B₄N₃P (space group Pmm2), uniaxially strained by +1.2% along [010] by GFN1-xTB (tight binding) → average volume per atom 7.4 Å³/atom
hafnium silicate (space group I4₁/amd) by optB88-vdW → average volume per atom 10.8 Å³/atom [experimental value: volume = 10.73 Å³/atom (diffraction)]
ordered HfSn₀.₅Si₀.₅O₄ (space group I4̄m2), biaxially strained by +2% in the (001) plane by r2SCAN → average volume per atom 12.2 Å³/atom
CrHfCSi (space group R3m), at a pressure of 6 GPa by PBE → average volume per atom 12.8 Å³/atom
Sn₆SiO₈ (space group P6₃mc) by SevenNet-l3i5 (machine-learned potential) → average volume per atom 19.1 Å³/atom [experimental value: volume = 18.77 Å³/atom (diffraction)]
ordered Sn₀.₁Si₀.₄Ge₀.₅ (space group I4̄m2), uniaxially strained by +1% along [001] by GFN1-xTB (tight binding) → average volume per atom 24.1 Å³/atom
rhombohedral bismuth ferrite, biaxially strained by +2.4% in the (0001) plane by PBEsol → average volume per atom 12.4 Å³/atom [experimental value: unstrained BiFeO3 (R3c): volume = 12.40 Å³/atom (10 K, diffraction)]
ordered Hf₀.₅Ti₀.₅B₂ (space group P6/mmm), uniaxially strained by +3.6% along [0001] by PBEsol → average volume per atom 9.3 Å³/atom
rock-salt tin monophosphide (space group Fm3̄m) by PBE → average volume per atom 21.9 Å³/atom
GaAlP2 (space group R3m) by PBEsol → average volume per atom 20.3 Å³/atom
WSeTe (space group P-6m2) by rev-vdW-DF2 → average volume per atom 22.9 Å³/atom
VNbTa₂O₁₀ (space group Pm), at a pressure of 4.5 GPa by PBE → average volume per atom 13.4 Å³/atom
gallium phosphide by PBE → average volume per atom 20.9 Å³/atom [experimental value: volume = 20.24 Å³/atom (diffraction)]
ordered Cs₀.₅Rb₀.₅Cl₀.₅I₀.₅ (space group P4mm) by MACE-MPA-0 (machine-learned potential) → average volume per atom 49.5 Å³/atom
WTaO₅ (space group Amm2) by PET-OMAD-S (machine-learned potential) → average volume per atom 13.4 Å³/atom
Si₈CGe₇ (space group C2), biaxially strained by +1.5% in the (001) plane by PBEsol → average volume per atom 20.0 Å³/atom